Simulation summary

InAlAsSb (No. 25)
functional: PET-OMAD-S+D3(BJ) (machine-learned potential)
volume: 27.5 Å³/atom

Sr₂RuFeO₆ (No. 123)
functional: PET-OMat-S (machine-learned potential)
volume: 12.4 Å³/atom

TiSnS₂Se₂ (No. 6)
functional: PBE+D3(BJ)
volume: 22.3 Å³/atom

In₃Al₂GaO₉ (No. 164)
functional: MACE-MPA-0 (machine-learned potential)
volume: 11.0 Å³/atom

RuRh (No. 166)
functional: r2SCAN meta-GGA
volume: 13.7 Å³/atom

fcc Ge, at 1.5 GPa
functional: DFT-LDA
volume: 17.8 Å³/atom
experiment: Ge (Fd-3m) at ambient pressure: volume 22.64 Å³/atom (298 K, diffraction)

CoAl₂ (No. 139)
functional: RPBE
volume: 13.0 Å³/atom

delafossite CuInO₂
functional: DFT (PBEsol)
volume: 13.7 Å³/atom
experiment: volume 13.60 Å³/atom (diffraction)